trigonal ordered AlP₀.₅As₀.₅ (P3m1), constrained to the Ga₂PAs lattice
functional: HSE03
calculated band gap: 2.23 eV

monoclinic ordered MgSn₀.₅Ge₀.₅N₂ (Pc), under biaxial strain of -1% in the (001) plane
functional: HSE06@PBE
calculated band gap: 3.04 eV

rhombohedral MgSnSSe (R3m)
functional: PBE
calculated band gap: 0.51 eV

cubic strontium hafnate
functional: GW (G0W0 from PBE)
calculated band gap: 5.54 eV
measured: band gap = 6.1 eV (cubic perovskite)

half-Heusler ScNiSb
functional: GW (G0W0 from PBEsol)
calculated band gap: 0.63 eV
measured: band gap = 0.38 eV (Arrhenius fit of resistivity)

AgTlSe2 (I-42d), at 1.5 GPa
functional: revPBE+D3(BJ)
calculated band gap: 0.00 eV
measured: AgTlSe2 (phase not stated) at ambient pressure: band gap = 0.7 eV

monoclinic hafnium tantalum niobium nitride (HfTa₂Nb₄N₇) (C2/m)
functional: PBE
calculated band gap: 0.00 eV

tetragonal ordered Ru₂Hf₀.₅Ti₀.₅Si₂ (P4/mmm)
functional: r2SCAN
calculated band gap: 0.00 eV

tetragonal PbSiC₂ (P-4m2)
functional: HSE06@PBE
calculated band gap: 1.66 eV

rutile TiO2 (P42/mnm), +2.4% biaxial strain in the (100) plane
functional: GLLB-SC
calculated band gap: 3.84 eV
measured: unstrained TiO2 (rutile, P42/mnm): band gap = 3.0 eV (direct)

tetragonal ordered BaHf₀.₅Zr₀.₅O₃ (P4/mmm)
functional: LDA
calculated band gap: 3.26 eV

tetragonal ordered Hf₀.₅Zr₀.₅O₂ (P-4m2), under biaxial strain of -1.5% in the (001) plane
functional: HSE06@PBE
calculated band gap: 6.31 eV